Formula & Symmetry & System & Functional & Calculated band gap [eV] & experiment \\
\hline
monoclinic AgCuSnY$_2$ & #6 & - & HSE06 & 0.00 & - \\
CaF2 & Fm-3m & +2.25% shear strain between [001] and [110] & optB88-vdW & 7.30 & unstrained CaF2 (Fm-3m): band gap 12.0 eV \\
trigonal Bi$_2$Ge$_2$Te$_5$ & - & - & r2SCAN+rVV10 & 0.78 & - \\
In2AlP2As & I-4m2 & - & HSE06 & 1.73 & - \\
tetragonal AsGa$_4$Sb$_3$ & #115 & at the lattice parameters of Al$_4$AsSb$_3$ & HSE06 & 0.57 & unstrained GaAs0.25Sb0.75 (alloy, F-43m): band gap 0.68 eV (polycrystal, 300 K, optical) \\
hexagonal InNZr$_2$ & #194 & +1.5% (0001) biaxial strain, out-of-plane dimension fixed & HSE06 & 0.00 & - \\
ZnIn2GeO6 & R-3 & - & HSE06 & 3.10 & - \\
tetragonal Al1 Ga1 In2 P4 & I-4 & - & WC & 1.34 & Al0.25Ga0.25In0.5P (alloy, F-43m): band gap 2.25 eV (disordered alloy, at direct-indirect crossover composition) \\